Computed values

YAg3In2 intermetallic (C2/m, no. 12) | r²SCAN | Y 4d PDOS per atom integrated over occupied states 2.0 | band center ε_4d − E_F of occupied Y states -2.08 eV | Ag 4d PDOS per atom integrated over occupied states 9.8 | band center ε_4d − E_F of occupied Ag states -5.14 eV | In 5s PDOS per atom integrated over occupied states 1.2 | band center ε_5s − E_F of occupied In states -6.00 eV
C12H8Cl2O9Pb2S2 (P-1, no. 2) | r2SCAN+rVV10 | Cl 3p PDOS per atom integrated over occupied states 5.1 | centre of gravity of the occupied Cl 3p states with respect to the top of the valence band -3.29 eV
rubidium lanthanum cadmium chloride RbLaCdCl6 (P-31c, no. 163) | HSE | calculated min. direct gap 5.73 eV | calculated band-gap energy (incl. SOC) 5.72 eV
CaLaNi4In2 (Pmm2) | r²SCAN | average volume of calcium atoms by Bader partitioning 13.9 Å^3 | average volume of lanthanum atoms by Bader partitioning 22.0 Å^3 | average volume of nickel atoms by Bader partitioning 14.8 Å^3 | average volume of indium atoms by Bader partitioning 27.1 Å^3
Cd4SeS3 (Pmn21) | r2SCAN+rVV10 | m_e* along c 0.14 m₀ | electron effective mass along the a axis 0.15 m₀ | electron effective mass along the b axis 0.15 m₀
IrIn5 intermetallic (I4/mcm, no. 140) | r²SCAN | reflectivity at 450 nm 60 % | reflectivity at 550 nm 63 % | reflectivity at 633 nm 62 % | reflectivity at 650 nm 60 %
YScMg4 intermetallic (C2/m, no. 12) | r²SCAN | E_f -0.04 eV per atom
copper nickel oxide Cu3NiO6 (Cmmm, no. 65) | r2SCAN+U | reflectivity at 450 nm 45 % | reflectivity at 550 nm 41 % | reflectivity at 633 nm 47 % | reflectivity at 650 nm 48 %
ScAuGaAl (Pmmm) | r²SCAN | Au–Al nearest-neighbor distance 2.87 Å | Sc–Ga nearest-neighbor distance 2.87 Å
As4 Ni6 P2 Sr3 (Immm, no. 71) | r²SCAN | resistivity × MFP, worst axis 36.5 ×10⁻¹⁶ Ω m²
Cm2Br5 (P21/m) | r2SCAN+rVV10 | cell volume per atom 30.0 Å³ per atom
C14H10CuN2O8 (P-1, no. 2) | r2SCAN+rVV10 | cell volume per atom 9.0 Å³ per atom [measured: volume 9.48 Å³/atom (293 K, diffraction)]
C6H16In2N2Se5 (C2/c, no. 15) | r2SCAN+rVV10 | N 2p PDOS per atom integrated over occupied states 3.9 | centre of gravity of the occupied N 2p states with respect to the top of the valence band -8.66 eV | H 1s PDOS per atom integrated over occupied states 0.6 | centre of gravity of the occupied H 1s states with respect to the top of the valence band -6.47 eV | In 5s PDOS per atom integrated over occupied states 1.0 | centre of gravity of the occupied In 5s states with respect to the top of the valence band -5.45 eV
HgFeNpO6 (P42nm) | HSE | calculated min. direct gap 2.04 eV
Cl8 Ge2 In1 K1 (P-1, no. 2) | r2SCAN+rVV10 | E_f -1.32 eV per atom
As2 Cu1 O7 Sc1 (C2, no. 5) | r²SCAN | effective mass of holes in a direction inclined at 22° to [101] 3.2 m₀ | hole mass along the b-axis 4.9 m₀